First-principles data

* ordered MoS$_{1.5}$Se$_{0.5}$ in P3m1, no. 156: rev-vdW-DF2 formation energy from the elements -0.7 eV/atom
* Sr$_{3}$Fe$_{2}$Ni$_{4}$P$_{6}$ in Immm, no. 71: DFT-PBE net magnetization 0.2 μB/atom
* ordered CdIn$_{1.5}$Ga$_{0.5}$O$_{4}$ in R-3m, no. 166, (0001) in-plane biaxial strain of +1.6%: HSE06@PBE calculated smallest direct gap 2.239 eV
* rock-salt NaCl in Fm-3m, no. 225: PET-MAD-S 1.6 (machine-learned potential) average volume per atom 22 A^3/atom; vs experimental value: volume 22.19 Å³/atom (diffraction)
* Hf3NbTi2N6 in C2/m: PET-OMAD-S (machine-learned potential) (remark: without LO-TO splitting) highest optical phonon frequency at Γ 609 cm^-1
* YGaN$_{2}$ in P-4m2, no. 115, with the lattice vectors of ScGaN$_{2}$: DFT-PBE frequency of the lowest Γ-point optical mode (negative values denote imaginary frequencies) 154.2 cm^-1
* Al4PAs3 in Pmm2: DFT-PBEsol CBM effective mass 0.30 m_0
* D022 NbAl$_{3}$: PET-OMAD-S (machine-learned potential) average volume per atom 16 A^3/atom
* ordered In$_{0.5}$Ga$_{0.5}$S, 2D sheet: DFT-PBEsol frequency of the lowest Γ-point optical mode (negative values denote imaginary frequencies) 54.53 cm^-1
* ordered Sc$_{0.25}$In$_{0.25}$Al$_{0.5}$N in I-4, no. 82, uniaxial strain ∥ [001]: +2.4%: PET-OMAD-S (machine-learned potential) strain energy E$_{s}$ 2.352 meV per atom, tension-positive uniaxial stress 2.579 GPa
* ordered ZnSe$_{0.4}$Te$_{0.6}$ in R3m, no. 160, (10-10) in-plane biaxial strain of -1%: DFT-PBE cell length c 51.44 Å, crystallographic density D$_{x}$ 5.380 g/cm³, avg. NN distance r$_{NN}$ 2.557 Å, distance from tellurium to the closest atom in its first coordination shell 2.624 Å, longest Te bond length in the first coordination shell 2.657 Å, out-of-plane strain normal to (10-10) 0.776 %
* WC-type NbN in P-6m2, no. 187: WC (remark: doubtful: it includes the strain energy of another functional's geometry) formation energy from the elements -1.3 eV/atom; vs experimental value: NbN (phase not stated): formation enthalpy -236.4 kJ/mol (298.15 K)
* Sr2RuTiO6 in P4/mmm, at 8 GPa: vdW-DF-cx (remark: doubtful) net magnetization 0.0 μB/atom
* MnVBi$_{2}$Br$_{2}$ in Pm, no. 6: DFT-PBEsol (remark: not the ground state) net magnetization 1.1 μB/atom
* MgGaInO4 in Imma: MACE-MPA-0+D3(BJ) (machine-learned potential) average volume per atom 12 A^3/atom
* 2H-GaSb, at p = 0.5 GPa: MACE-MPA-0 (machine-learned potential) elastic tensor component C$_{44}$ 23.11 GPa, Poisson's ratio (Hill) 0.282, speed of sound (longitudinal, polycrystalline) 4.025 km/s, transverse wave speed c$_{T}$ in a polycrystalline solid 2.219 km/s, θ$_{D}$ from elastic constants 238.5 K; vs experimental value: GaSb (F-43m) at ambient pressure: longitudinal speed of sound 4.26 km/s (298 K), transverse speed of sound 2.52 km/s, Debye temperature 266 K; GaSb (zincblende, F-43m) at ambient pressure: Poisson's ratio 0.31
* ordered Ge$_{2.5}$Si$_{0.5}$N$_{4}$ in F-43m, no. 216, (001) in-plane biaxial strain of -1%: DFT-PBE crystallographic density D$_{x}$ 6.080 g/cm³, avg. NN distance r$_{NN}$ 1.889 Å, distance from germanium to the closest atom in its first coordination shell 1.888 Å, longest Ge bond length in the first coordination shell 2.043 Å, out-of-plane strain normal to (001) 0.811 %
* HfZrSe4, sheet: DFT (LDA) (remark: doubtful: it includes the strain energy of another functional's geometry) formation energy from the elements -1.3 eV/atom
* Cu$_{2}$In$_{3}$Sn in Amm2, no. 38, at p = 3 GPa: DFT (r2SCAN) volumetric strain -4.491 %
* RbAl3C5 in Amm2: DFT-PBE DOS within ~0.2 eV of E$_{F}$ 0.301 states/eV per atom
* ordered Hf$_{0.5}$Ti$_{0.5}$VO$_{4}$ in Imm2, no. 44, (001) in-plane biaxial strain of +1.6%: PBE+rVV10L DOS within ~0.4 eV of E$_{F}$ 0.345 states/eV per atom, spin polarization ratio near the Fermi energy 89.24 %, largest single-site spin moment (m$_{max}$) 1.000 Bohr magnetons
* ordered CdS$_{0.5}$Se$_{0.5}$ in P3m1, no. 156: DFT-PBEsol directional harmonic mean hole mass ⟨1/m$_{h}$*⟩⁻¹ 0.255 m_0
* InGa$_{2}$P$_{3}$ in Imm2, no. 44, at p = 8 GPa: PBE0@PBE calculated band gap 2.6 eV
* CuPt-ordered GaAlAs2 in R3m, +1.2% uniaxial strain along [0001]: PET-OMAD-S (machine-learned potential) strain energy E$_{s}$ 1.216 meV per atom, tension-positive uniaxial stress 1.407 GPa
* Se in P3121: revPBE+D3(BJ) average volume per atom 24 A^3/atom; vs experimental value: volume 27.26 Å³/atom (diffraction)
* Sr$_{2}$ZrSnO$_{6}$ in Pmna, no. 53: DFT-PBE (remark: doubtful) directional harmonic mean hole mass ⟨1/m$_{h}$*⟩⁻¹ 2.073 m_0
* rhombohedral LaAlO$_{3}$ in R-3c, no. 167: PET-MAD-S 1.6 (machine-learned potential) average volume per atom 11 A^3/atom; vs experimental value: volume 10.85 Å³/atom (diffraction)
* YAlS$_{3}$ in R32, no. 155: MACE-MPA-0+D3(BJ) (machine-learned potential) arithmetic mean of the Voigt and Reuss shear moduli 33.78 GPa, Young's modulus (Voigt–Reuss–Hill average) 90.01 GPa, elastic tensor component C$_{11}$ 134.8 GPa, elastic tensor component C$_{12}$ 72.72 GPa, elastic tensor component C$_{13}$ 64.72 GPa, elastic tensor component C$_{33}$ 131.7 GPa
* BiSbO4 in Cmmm, +0.8% biaxial strain in the (001) plane: HSE06@PBE calculated smallest direct gap 2.966 eV
* PdNi in Pmmn, no. 59, (110)-layered antiferromagnetic order: DFT (LDA) average volume per atom 12 A^3/atom
* HgPBr in Cm, no. 8: r2SCAN+D3(BJ) calculated band gap 0.0 eV
* Ta$_{3}$Ge$_{4}$Si$_{2}$ in C222, no. 21: PET-MAD-S 1.6 (machine-learned potential) average volume per atom 15 A^3/atom